Simulation summary

When NbTaN2 in Imm2, #44 is calculated with DFT-PBEsol (remark: doubtful), the relative permittivity εr (electronic contribution, averaged over directions) is 22.25 and the orientationally averaged refractive index in the long-wavelength limit is 4.717.
We ran DFT-PBE on MnTaSb in Pnma, #62 and found that its cell parameter a is 6.473 Å, its b is 4.220 Å and its lattice parameter c is 7.543 Å.
When ZnK4Sb2 in C222_1, #20 is calculated with DFT-PBEsol (remark: doubtful), the hole effective mass (harmonic mean over directions) is 1.017 m₀.
When Hf2BiKO6 in Amm2, #38 ((001) biaxial strain, ε = +4.5%) is calculated with DFT-PBE, the mean in-plane normal stress in the tension-positive convention is 11.34 GPa.
We ran DFT-r2SCAN on V3NiLi2O8 in P31c, #159 and found that its total magnetic moment per atom is 0.00 Bohr magnetons per atom.
When GaBP2 in P3m1 (+2% biaxial strain in the (0001) plane) is calculated with SCAN, the E_strain is 10.00 meV per atom and the mean in-plane normal stress in the tension-positive convention is 4.885 GPa.
When BiNaO2 in R-3m, #166 is calculated with DFT-PBEsol, the hole effective mass (harmonic mean over directions) is 2.093 m₀.
We ran MACE-MPA-0 (machine-learned potential) on Bi2Ba3O6 in I4/mmm, #139 and found that its lowest optical-branch frequency at the BZ center (negative for an imaginary mode) is 34.05 cm⁻¹.
When 1T-TaS2 is calculated with PBE+D3(BJ), the volume is 18.5 Å³/atom. In experiments on TaS2 (Fmm2), the volume is 35.06 Å³/atom (diffraction).
When Au2ZnSnTe4 in I-42m (+2.25% shear strain between [110] and [001]) is calculated with PBEsol+D3, the calculated VBM–CBM gap is 0.00 eV.
We ran PW91 on SnHfPb2O6 in Pmm2, #25 (remark: doubtful: it includes the strain energy of another functional's geometry) and found that its formation energy from the elements is -1.97 eV atom⁻¹.
We ran DFT-PBEsol on PbSn4S5 in I4/mmm (-2% uniaxial strain along [001]) and found that its avg. transverse strain εT is 0.187 %.
When NiPtFe2 in P2/m, #10 is calculated with RPBE, the total magnetic moment per atom is 1.64 Bohr magnetons per atom.
We ran PET-OMat-S (machine-learned potential) on MoSeO4 in Cmmm, #65 (remark: not the ground state) and found that its incompressibility is 176 GPa.
We ran PW91 on an atomically thin sheet of ZnCdCl4 (+0.5% in-plane biaxial strain) and found that its conduction band minimum below the vacuum level is 3.97 eV.
When RhCr2P2O10 in P2_1/c, #14 is calculated with PBE+U, the volume is 11.7 Å³/atom.